DFT results

According to r2SCAN+SOC, Nb2TiHfGe2 [I4mm, No. 107] has a computed band-gap energy of 0.00 eV. According to PET-OMat-S (machine-learned potential), Pt2CoTi3Ge3 [R32, No. 155] has an average volume per atom of 15.0 Å^3/atom. At the r2SCAN meta-GGA level, Al4Mn4Si3Ge [I4mm, No. 107] shows a ΔHf of -0.27 eV per atom. According to PET-OMat-S (machine-learned potential), Ti3Ge [I4/mmm] has an average volume per atom of 16.2 Å^3/atom. At the PET-MAD-S 1.6 (machine-learned potential) level, Zn6Pd3Ti2Zr [Imm2, No. 44] shows a lowest Γ-point phonon frequency excluding acoustic modes (imaginary reported as negative) of 39.52 cm⁻¹. At the DFT (PBEsol) level, Ga7P5Sb2 [R3m, No. 160] shows a Voigt–Reuss–Hill shear modulus of 39.98 GPa, a Hill-averaged Young's modulus of 100.8 GPa, a second-order elastic constant C11 of 126.7 GPa, a second-order elastic constant C12 of 46.83 GPa, a second-order elastic constant C13 of 35.01 GPa and a second-order elastic constant C33 of 146.8 GPa. At the DFT (PBEsol) level, Ta2VMo3 [P4/mmm] (on the lattice of Ta2NbMo3) shows a phonon-limited in-plane resistivity ρab at room temperature of 6.123 uOhm cm, a phonon-limited electrical resistivity ρc at room temperature of 7.411 uOhm cm, an EPC constant λ of 0.329 and an electronic mean free path at room temperature of 11.58 nm. At the r2SCAN meta-GGA level, NiCo3 [P-6m2, No. 187] shows an a-axis lattice constant of 2.467 Å, a c-axis lattice parameter of 8.051 Å, a theoretical density of 9.212 g/cm^3, an average nearest-neighbour interatomic distance of 2.462 Å and an average distance from Ni to its 12 nearest neighbors of 2.469 Å. According to DFT (PBEsol), Bi3Pb2Zn2As [C2, No. 5] has a compression modulus of 39 GPa. At the DFT (PBEsol) level, Pb5CdS6 [P-3m1] (remark: doubtful) shows an effective mass of electrons of 0.23 mₑ. According to DFT (PBEsol), ZnNiLa2 [Amm2, No. 38] (remark: without LO-TO splitting) has a highest optical phonon frequency at Γ of 182 cm⁻¹. At the WC level, Al2SbAs [P4/mmm, No. 123] (+2.4% uniaxial strain along [110]) shows a N(E) within ~0.2 eV of EF of 0.516 states/eV per atom, a ⟨vF⟩ of 6.272 10⁵ m/s and an applied uniaxial stress (σ > 0 for tension) of 2.872 GPa. At the HSE12 level, In2HgTe3Se [Cm, No. 8] shows a compression modulus of 29 GPa. At the PET-OMAD-S (machine-learned potential) level, B19 IrMo shows an average volume per atom of 14.5 Å^3/atom. Experimentally, it has a volume of 14.64 Å³/atom (diffraction). At the GW (G0W0 from r2SCAN) level, Zn2Cd2SnTe5 [R3m, No. 160] shows a computed band-gap energy of 1.35 eV. At the DFT-LDA level, SnAg2MgSe4 [P-42m, No. 111] (-3% uniaxial strain along [001]) shows a computed band-gap energy of 0.00 eV. At the MACE-MPA-0 (machine-learned potential) level, KNaSbH [P3m1] shows an average volume per atom of 29.3 Å^3/atom. According to DFT-LDA, MgHg2Se2Te [Immm, No. 71] has a N(E) within ~0.2 eV of EF of 0.393 states/eV per atom. According to r2SCAN meta-GGA, OsThH6 [R-3m, No. 166] (at 4 GPa) has an a-axis lattice constant of 4.503 Å, a c-axis lattice parameter of 11.44 Å, a theoretical density of 10.62 g/cm^3, an average nearest-neighbour interatomic distance of 1.778 Å, a shortest center-to-vertex distance in the H coordination polyhedron of 1.679 Å and a longest center-to-vertex distance in the H coordination polyhedron of 1.679 Å. According to r2SCAN meta-GGA, WNbRuNi [P-1] has an average volume per atom of 14.3 Å^3/atom. According to r2SCAN meta-GGA, InNi4Ge3 [Im-3m, No. 229] (on the lattice of Ni4AlGe3) has an average nearest-neighbour interatomic distance of 2.515 Å and a mean In-site bond distance (CN = 8) of 2.515 Å. According to DFT (PBEsol), Tl3Pd2 [P-3m1, No. 164] (remark: without LO-TO splitting) has a highest optical phonon frequency at Γ of 151 cm⁻¹. At the SCAN+rVV10 level, MgCdSSe [Pm, No. 6] shows a ΔHf of -1.14 eV per atom. At the HSE06 hybrid DFT level, AlGa2In2As5 [I-4m2, No. 119] shows an average volume per atom of 25.0 Å^3/atom.